[GGA-PBEsol] cubic ordered PbTe0.75Se0.25 (Pm-3m, cubic), same cell size and shape as Ba4Te3Se: theoretical band gap = 0.55 eV
[HSE06] SiGe (Pmma), at 3 GPa: theoretical band gap = 0.87 eV [expt.: Si0.5Ge0.5 (alloy, amorphous): optical gap = 1.43 eV (film, hydrogenated a-Si,Ge:H, about 50 at.% Ge, magnetron sputtered, Tauc plot)]
[GGA-PBEsol] rhombohedral LiNbO3 (R3c, rhombohedral), (10-10)-plane biaxial strain: +2.4%, cell clamped out of plane: theoretical band gap = 3.35 eV [expt.: unstrained LiNbO3 (R3c): band gap = 4.0 eV (approximate value)]
[rev-vdW-DF2] trigonal Ga3N2Sb (P3m1, trigonal), (0001)-plane biaxial strain: +2.25%, cell clamped out of plane: theoretical band gap = 0.00 eV
[GW (G0W0@PBE)] monoclinic NaOH (P21/m, monoclinic), (001) biaxial strain, ε = +2%: theoretical band gap = 5.82 eV
[HSE06] rhombohedral strontium bismuth tin oxide SrBi2SnO6 (R32, rhombohedral): theoretical band gap = 1.58 eV
[GW (G0W0@PBE)] tetragonal ordered Hf0.5Zr0.5O2 (P-4m2, tetragonal), external pressure of 20 GPa: theoretical band gap = 5.80 eV
[HSE06@PBE] orthorhombic ordered BaCd0.5Hg0.5Se2 (Pmn21, orthorhombic): theoretical band gap = 1.78 eV
[rev-vdW-DF2] ZnGa2S4 (I-42m): theoretical band gap = 1.87 eV
[GW (G0W0@PBE)] zinc-blende CdS (F-43m, cubic), (111) biaxial strain, ε = +0.75%: theoretical band gap = 1.87 eV [expt.: unstrained CdS (β, zincblende, F-43m): band gap = 2.5 eV]
[HSE06@PBE] tetragonal NaNbO3 (P4/mbm, tetragonal), (110) biaxial strain, ε = +2%: theoretical band gap = 3.39 eV [expt.: unstrained NaNbO3 (perovskite, Pbcm): band gap = 3.3 eV]
[GGA-PBEsol] trigonal niobium vanadium carbide NbVC (P3m1, trigonal), (11-20)-plane biaxial strain: +4.5%, cell clamped out of plane: theoretical band gap = 0.00 eV
[GGA-PBEsol] cubic manganese oxide MnO2 (Pa-3, cubic): theoretical band gap = 0.00 eV [expt.: MnO2 (P42/mnm): band gap = 0.26 eV (powder)]
[BLYP] VReS4, sheet, -1% biaxial strain in its plane: theoretical band gap = 1.27 eV
[GGA-PBEsol] BaWO4 (I41/a), on the lattice of SrWO4: theoretical band gap = 4.59 eV
[HSEsol] orthorhombic ordered Ta0.5Nb0.5P (Imm2, orthorhombic), uniaxial strain ε = +2.25% along [010]: theoretical band gap = 0.00 eV
[GGA-PBE] monoclinic TaSi3C4 (Cm, monoclinic), (100) biaxial strain, ε = +1%: theoretical band gap = 0.00 eV
[HSE06@PBE] cubic lead bismuth tantalum oxide Pb2BiTaO6 (Fm-3m, cubic): theoretical band gap = 1.63 eV
[GGA-PBEsol] hexagonal Ag-Cu-Co compound AgCu2Co (P-6m2, hexagonal), same cell size and shape as AgCu2Al: theoretical band gap = 0.00 eV
[PBE+D3(BJ)] hexagonal Ca-Cd-Pb compound CaCdPb (P-62m, hexagonal), same cell size and shape as CaCdSn: theoretical band gap = 0.00 eV
[GGA-PBEsol] willemite-II Si3N4 (I-43d, cubic), (111)-plane biaxial strain: +2.4%, cell clamped out of plane: theoretical band gap = 3.59 eV [expt.: unstrained Si3N4 (amorphous): band gap = 5.0 eV (stoichiometric)]
[GGA-PBE] hexagonal scandium telluride ScTe (P63/mmc, hexagonal), starting from the P63/mmc structure: theoretical band gap = 0.00 eV
[LAK] trigonal gallium aluminum antimonide GaAl2Sb3 (P3m1, trigonal): theoretical band gap = 0.86 eV
[r²SCAN] hexagonal ordered Na0.5Li0.5Se (P63/mmc, hexagonal), same cell size and shape as NaLiS2: theoretical band gap = 0.79 eV
[PBE0] 3C-SiC (F-43m), +2.4% uniaxial strain along [001], other dimensions held: theoretical band gap = 2.94 eV [expt.: unstrained SiC (F-43m): band gap = 2.3 eV]
[LDA] TaCo4Al (P-3m1), no spin: theoretical band gap = 0.00 eV
[HSE06@PBE] BaSrZr2O6 (Amm2), +1.6% biaxial strain in the (100) plane: theoretical band gap = 5.12 eV
[LDA] Ag2CdPb (Fm-3m), on the lattice of Li2CdPb: theoretical band gap = 0.00 eV
[GLLB-SC] trigonal SnGe2SeTe2 (P3m1, trigonal), (0001) biaxial strain, ε = -0.75%: theoretical band gap = 0.60 eV
[PBE+D3] tetragonal Ga2AlAs2P (I-4m2, tetragonal): theoretical band gap = 1.16 eV
[GGA-PBEsol] alpha-YAl3, (0001) biaxial strain, ε = -2.4%: theoretical band gap = 0.00 eV
[HSE06@PBE] tetragonal strontium aluminum zirconium oxide SrAl2ZrO6 (P4/mmm, tetragonal): theoretical band gap = 3.66 eV